{"formula": "Y3AuZn2", "sg": "P-3m1", "xc": "HSE06 hybrid DFT", "cell volume per atom [Å³ per atom]": 23}
{"formula": "monoclinic Ir2Rh2Cu", "sg": "Cm", "case": "pressurized to 5 GPa", "xc": "PET-OMAD-S (machine-learned potential)", "remark": "without LO-TO splitting", "ω_max(Γ) [cm^-1]": 237}
{"formula": "monoclinic molybdenum diphosphide", "sg": "C2/m", "case": "ε_biax = -1.5% in the (001) plane", "xc": "HSE06 hybrid DFT", "cell volume per atom [Å³ per atom]": 14}
{"formula": "tetragonal AgGa2AsSe2", "sg": "I-4m2", "xc": "PET-OMat-S (machine-learned potential)", "Voigt–Reuss–Hill shear modulus [GPa]": 22.80, "E_VRH [GPa]": 59.71, "C11 [GPa]": 88.94, "C12 [GPa]": 23.81, "C13 [GPa]": 41.82, "C33 [GPa]": 77.49}
{"formula": "tetragonal MgZn4SSe4", "sg": "I-4m2", "case": "-1% [001] uniaxial strain", "xc": "HSE06 hybrid DFT", "cell volume per atom [Å³ per atom]": 23}
{"formula": "rhombohedral Cd2AlBiO6", "sg": "R3", "xc": "MACE-MPA-0 (machine-learned potential)", "cell volume per atom [Å³ per atom]": 12}
{"formula": "GaVO4", "sg": "P2/c", "case": "on the lattice of InVO4", "xc": "r2SCAN meta-GGA", "minimum optical phonon frequency ω_min at the Γ point (imaginary modes negative) [cm^-1]": -76.36, "relative permittivity εr (electronic contribution, averaged over directions)": 6.492, "static refractive index n(0) averaged over directions": 2.548}
{"formula": "Pb3MgS2Se2", "sg": "R-3m", "xc": "DFT-LDA", "E_form [eV atom⁻¹]": -0.7}
{"formula": "monoclinic InAlTe3", "sg": "P2_1/m", "case": "under +2.4% shear between [010] and [001]", "xc": "DD-RSH-CAM", "calculated minimum direct band gap [eV]": 1.493}
{"formula": "chalcopyrite silver gallium sulfide", "sg": "I-42d", "xc": "DD-r2SCANH", "calculated bandgap energy [eV]": 2.6, "experimental value": "band gap 2.64 eV (optical absorption edge)"}
{"formula": "L21 MnCo2Sn", "case": "+1.5% [110] uniaxial strain", "xc": "SevenNet-l3i5 (machine-learned potential)", "E_strained − E_unstrained [meV atom⁻¹]": 0.670, "uniaxial tensile stress (negative in compression) [GPa]": 1.130}
{"formula": "trigonal In2Ga4N3Sb3", "sg": "P3m1", "xc": "DFT-LDA", "remark": "doubtful: it includes the strain energy of another functional's geometry", "E_form [eV atom⁻¹]": 0.1}
{"formula": "ScIn3O6", "sg": "P-6m2", "xc": "SevenNet-l3i5 (machine-learned potential)", "minimum optical phonon frequency ω_min at the Γ point (imaginary modes negative) [cm^-1]": 65.45}
{"formula": "orthorhombic AlGa2NAs2", "sg": "Imm2", "xc": "GAM", "remark": "without LO-TO splitting", "ω_max(Γ) [cm^-1]": 442}
{"formula": "rhombohedral Ag3AuSe2", "sg": "R-3m", "xc": "r2SCAN meta-GGA", "CBM effective mass [m_e]": 0.41}
{"formula": "orthorhombic V2B3", "sg": "Cmcm", "case": "ε_biax = +1% in the (001) plane", "xc": "r2SCAN+D3(BJ)", "cell volume per atom [Å³ per atom]": 8, "experimental value": "unstrained V2B3 (Cmcm): volume 8.41 Å³/atom (diffraction)"}